Simulation summary

| compound | space group | system | functional | remark | result | observed |
|---|---|---|---|---|---|---|
| NbMn₈Co₃ | P3m1 | - | PBEsol | - | atomic volume 11.1 A^3/atom | - |
| MgHg3S2Se2 | R3m | -1% biaxial strain in the (0001) plane | r²SCAN | - | unit-cell edge length a 4.210 Å; c 41.71 Å; ρ 6.599 g/cm^3; mean NN distance 2.555 Å; minimum distance from Hg to its nearest neighbors 2.562 Å; longest Hg bond length in the first coordination shell 2.674 Å | - |
| NbPd₂ | Immm | at 6 GPa | r²SCAN | - | computed band gap Eg 0.00 eV | - |
| Rb₂SrCdSb₂ | P-4m2 | on the lattice of Rb2SrCdAs2 | vdW-DF3-opt2 | - | computed band gap Eg 0.82 eV | - |
| VTe₂ | P6₃mc | +1.5% biaxial strain in the (0001) plane | BEEF-vdW | doubtful | atomic volume 27.8 A^3/atom | unstrained VTe2 (C2/m): volume 24.47 Å³/atom (diffraction) |
| Ni₂AgIn₄ | R-3m | - | SevenNet-0 (machine-learned potential) | - | second-order elastic constant C44 23.19 GPa; Hill-averaged Poisson ratio 0.384; longitudinal sound speed in the polycrystalline material 3.498 km s⁻¹; polycrystalline transverse sound velocity 1.516 km s⁻¹; Debye temperature from elastic wave velocities 187.4 K | - |
| VMo4Sn | Cmmm | - | optB88-vdW | - | computed band gap Eg 0.00 eV | - |
| InGaZnO₄ | R3m | +1.5% biaxial strain in the (10-10) plane | r²SCAN | - | atomic volume 11.9 A^3/atom | - |